First-principles data

compound & symmetry & system & method & remark & result & measured \\
\hline
Fe2GeSi & P-6m2, no. 187 & - & MACE-MPA-0 (machine-learned potential) & - & elastic constant C44 82.33 GPa; νH 0.256; polycrystalline longitudinal sound velocity 6.505 km s⁻¹; S-wave velocity of the polycrystalline material 3.723 km s⁻¹; elastic Debye temperature θD 517.0 K & - \\
Fe4CoNi3 & I4/mmm, no. 139 & under uniaxial strain of +1.5% in the [001] direction & SevenNet-0 (machine-learned potential) & - & volume per atom 11.3 A^3/atom & - \\
SrPd2As2 & I4/mmm, no. 139 & - & GGA-PBE & - & volume per atom 20.4 A^3/atom & - \\
orthorhombic BaF2 & Pnma, no. 62 & - & GGA-PBEsol & - & average electron effective mass 0.56 m_0 & - \\
Mo2SSe3 & - & sheet, -0.8% biaxial strain in its plane & r²SCAN & - & hole effective mass (harmonic mean over directions) 0.611 m_0; energy relative to the unstrained structure 2.129 meV atom⁻¹; mean in-plane 2D stress (positive = tensile) -1.257 N/m & - \\
Mn2P & P-62m, no. 189 & ferromagnetic & RPBE & - & calculated bandgap 0.00 eV & Mn2P (P-62m): band gap 0 eV (a metal, no gap) \\
InGaS3 & Cm & - & GGA-PBE & - & hole effective mass (harmonic mean over directions) 0.905 m_0 & - \\
CsRb & P4/mmm, no. 123 & (100) biaxial strain, ε = +2% & PW91 & - & density of states within about 0.2 eV of the Fermi energy 0.992 states/eV per atom; average vF 4.600 10⁵ m/s; energy relative to the unstrained structure 1.169 meV atom⁻¹; mean in-plane stress σ∥ (positive = tensile) 0.102 GPa & - \\
MgCdGa4O8 & F-43m, no. 216 & - & DFT-LDA & - & volume per atom 10.8 A^3/atom & - \\
cubic SrSnO3 & Pm-3m & - & GGA-PBEsol & - & νH 0.250; polycrystalline longitudinal sound velocity 6.696 km s⁻¹; S-wave velocity of the polycrystalline material 3.865 km s⁻¹; elastic Debye temperature θD 537.5 K & - \\
anatase-type SnO2 & I41/amd, no. 141 & same cell size and shape as ZrO2 & GGA-PBEsol & - & calculated bandgap 1.17 eV & unstrained SnO2 (rutile, P42/mnm): band gap 3.7 eV \\
In2GaAlAs2P2 & Pmm2 & +1.5% shear strain between [100] and [010] & PBE+D3(BJ) & - & hole effective mass (harmonic mean over directions) 0.183 m_0 & - \\
WMoN2 & P3m1 & - & GGA-PBE & - & E_form -0.31 eV/atom & - \\
MnPtCu & P3m1, no. 156 & - & PET-OMat-S (machine-learned potential) & not the ground state & elastic constant C44 49.23 GPa; νH 0.328; polycrystalline longitudinal sound velocity 4.033 km s⁻¹; S-wave velocity of the polycrystalline material 2.040 km s⁻¹; elastic Debye temperature θD 281.9 K & - \\
TaWMo & Fmm2 & +3% uniaxial strain along [100] & GGA-PBE & - & density of states within about 0.2 eV of the Fermi energy 0.504 states/eV per atom; average vF 7.093 10⁵ m/s; energy relative to the unstrained structure 14.36 meV atom⁻¹; uniaxial stress σ (positive in tension) 8.912 GPa & - \\
BeCdNCl & P3m1, no. 156 & at p = 5 GPa & GGA-PBEsol & - & volume per atom 15.8 A^3/atom & - \\